First-principles data

Task: estimate the DFT (r2SCAN) result for Cu2ZrRuO6 (space group C2/m).
Answer: atomic volume 12.3 Å3/atom

Q: What does DFT (r2SCAN) give for WGa9 (space group C2/m)?
A: The atomic volume is 19.0 Å3/atom.

Task: estimate the DFT (r2SCAN) result for Ni2NbSn (space group Fm-3m).
Answer: atomic volume 14.5 Å3/atom
Measurements on it find a volume of 14.74 Å³/atom (diffraction).

Task: estimate the DFT (r2SCAN) result for RhMn2Ti (space group F-43m).
Answer: atomic volume 14.6 Å3/atom

Q: What does DFT (r2SCAN) give for bismuth oxide (Bi2O3) (space group Pnma) (no spin)?
A: The atomic volume is 18.4 Å3/atom.
When Bi2O3 (P-421c) is measured, the volume is 16.91 Å³/atom (diffraction).

Q: What does DFT (r2SCAN) give for CuLaSrN2 (space group Pnma)?
A: The atomic volume is 18.7 Å3/atom.

Task: estimate the DFT (r2SCAN) result for Tc4Os3Al (space group Pmma).
Answer: atomic volume 14.2 Å3/atom

Task: estimate the DFT (r2SCAN) result for Mn2VTi3C (space group Fd-3m) (no spin).
Answer: atomic volume 12.7 Å3/atom

Task: estimate the r2SCAN+rVV10 result for TaRuBiO7 (space group P1).
Answer: atomic volume 12.7 Å3/atom

Q: What does r2SCANh give for ZrAgNS (space group Pmn2_1)?
A: The atomic volume is 17.5 Å3/atom.

Task: estimate the r2SCAN+rVV10 result for Er2TiS5 (space group Pbam).
Answer: atomic volume 19.2 Å3/atom

Task: estimate the r2SCAN+rVV10 result for Ca4Be2As2S3 (space group P-3m1).
Answer: atomic volume 20.4 Å3/atom

Task: estimate the r2SCAN+U result for V2NbO6 (space group P2_12_12).
Answer: atomic volume 10.7 Å3/atom

Task: estimate the DFT (r2SCAN) result for Sn2Ga2O5 (space group P2_1/c).
Answer: atomic volume 13.7 Å3/atom

Q: What does DFT (r2SCAN) give for ZnBaO (space group I4/mmm)?
A: The atomic volume is 22.9 Å3/atom.

Q: What does r2SCAN+rVV10 give for Co2MnAs2 (space group R3m)?
A: The atomic volume is 14.2 Å3/atom.

Task: estimate the revTPSS result for B20 TcSi.
Answer: atomic volume 13.2 Å3/atom

Q: What does DFT (r2SCAN) give for vanadyl phosphate (VPO5) (space group P2_1/m) (no spin)?
A: The atomic volume is 13.2 Å3/atom.
In experiments on VPO5 (Pnma), the volume is 11.87 Å³/atom (diffraction).

Task: estimate the r2SCAN+rVV10 result for SnZrO3 (space group P2_1/c).
Answer: atomic volume 14.4 Å3/atom

Q: What does DFT (r2SCAN) give for Al2CrMoGe2 (space group C2)?
A: The atomic volume is 14.7 Å3/atom.

Task: estimate the DFT (r2SCAN) result for Nb7O17 (space group C2/c).
Answer: atomic volume 12.1 Å3/atom

Q: What does r2SCAN+rVV10 give for SnCaP2 (space group I-42d)?
A: The atomic volume is 26.2 Å3/atom.

Q: What does r2SCAN+rVV10 give for NbAlInSe5 (space group P-1)?
A: The atomic volume is 24.4 Å3/atom.

Task: estimate the r2SCAN+rVV10 result for barium titanium borate (BaTi(BO3)2) (space group P-31c).
Answer: atomic volume 11.9 Å3/atom
When BaTi(BO3)2 (R-3) is measured, the volume is 11.92 Å³/atom (diffraction).

Task: estimate the r2SCAN+rVV10 result for MoVS4F (space group P-1).
Answer: atomic volume 18.3 Å3/atom

Q: What does DFT (r2SCAN) give for CaCoCrVSe6 (space group P-1)?
A: The atomic volume is 21.4 Å3/atom.

Q: What does DFT (r2SCAN) give for Al2Ga4Au3 (space group P-3m1)?
A: The atomic volume is 18.4 Å3/atom.

Q: What does DFT (r2SCAN) give for Ti3BiN (space group Pm-3m)?
A: The atomic volume is 15.4 Å3/atom.

Task: estimate the DFT (r2SCAN) result for hafnium oxide (HfO2) (space group P-31m).
Answer: atomic volume 12.3 Å3/atom
In experiments on HfO2 (P21/c), the volume is 11.53 Å³/atom (diffraction).

Task: estimate the r2SCAN+U result for WMn4O5 (space group I4/m).
Answer: atomic volume 11.1 Å3/atom

Task: estimate the DFT (r2SCAN) result for Ga2IrO6 (space group P321).
Answer: atomic volume 10.2 Å3/atom

Task: estimate the DFT (r2SCAN) result for MgNiH4 (space group I4/mcm).
Answer: atomic volume 7.6 Å3/atom